Simulation summary

Nb$_{2}$V$_{3}$W$_{3}$ (Cmmm) by DFT (PBEsol) -> atomic volume 15.1 A^3/atom
Pt$_{8}$Sb (I4/mmm) by r2SCAN meta-GGA -> atomic volume 15.8 A^3/atom
Pd5Se (P-1) by DFT-LDA -> atomic volume 14.7 A^3/atom
Al$_{6}$Ta$_{2}$W$_{3}$ (Amm2) by DFT (PBEsol) -> atomic volume 15.5 A^3/atom
GaSbTe$_{3}$ (P2$_{1}$/m) by r2SCAN+D3(BJ) -> atomic volume 33.2 A^3/atom
O$_{4}$PtSn (Cmmm) by r2SCAN meta-GGA -> atomic volume 11.5 A^3/atom
SnSO5 (C2/c) by r2SCAN meta-GGA -> atomic volume 13.2 A^3/atom
Bi$_{3}$InSe$_{6}$ (Cmc2$_{1}$) by DFT (PBEsol) -> atomic volume 28.2 A^3/atom
H$_{8}$SeSr$_{8}$Te$_{3}$ (C2/m) by PET-OMat-S (machine-learned potential) -> atomic volume 22.3 A^3/atom
CdMg$_{3}$O$_{8}$Sn$_{2}$ (Pm) by r2SCAN+D3(BJ)-ATM -> atomic volume 11.5 A^3/atom
Hf2NbGe (P4/mmm) by r2SCAN meta-GGA -> atomic volume 18.8 A^3/atom
CdGaBiTe (Cm) by HSE06 hybrid DFT -> atomic volume 33.6 A^3/atom
orthorhombic AlGaBi2O8 (Immm) by r2SCAN+rVV10 -> atomic volume 11.5 A^3/atom
In$_{8}$Pt$_{6}$Si (R$\bar{3}$) by r2SCAN meta-GGA -> atomic volume 19.5 A^3/atom
AlV$_{5}$ (Cmmm) by DFT (PBEsol) -> atomic volume 13.3 A^3/atom
HfPdTi (Pnma) by r2SCAN meta-GGA -> atomic volume 18.3 A^3/atom
CoCrV$_{2}$ (P4/mmm) by r2SCAN meta-GGA (remark: doubtful) -> atomic volume 12.1 A^3/atom
Cs$_{4}$CuRbSb$_{2}$ (R$\bar{3}$m) by DFT (PBEsol) -> atomic volume 42.1 A^3/atom
PdYZn (P$\bar{6}$2m) by r2SCAN+D3(BJ) -> atomic volume 19.1 A^3/atom
V (Im-3m) by r2SCAN meta-GGA -> atomic volume 13.3 A^3/atom; vs experimental value: volume 13.94 Å³/atom (diffraction)
GeHfO$_{8}$SiZr (I$\bar{4}$m2) by HSE06 hybrid DFT -> atomic volume 11.2 A^3/atom
KBr3 (R-3m) by PBEsol+D3(BJ) -> atomic volume 43.1 A^3/atom
AlC$_{3}$Nb$_{2}$Zr (Cm) by PET-OMAD-S (machine-learned potential) -> atomic volume 12.7 A^3/atom
Cl$_{5}$K$_{2}$Ni (I4mm) by DFT (PBEsol) -> atomic volume 26.3 A^3/atom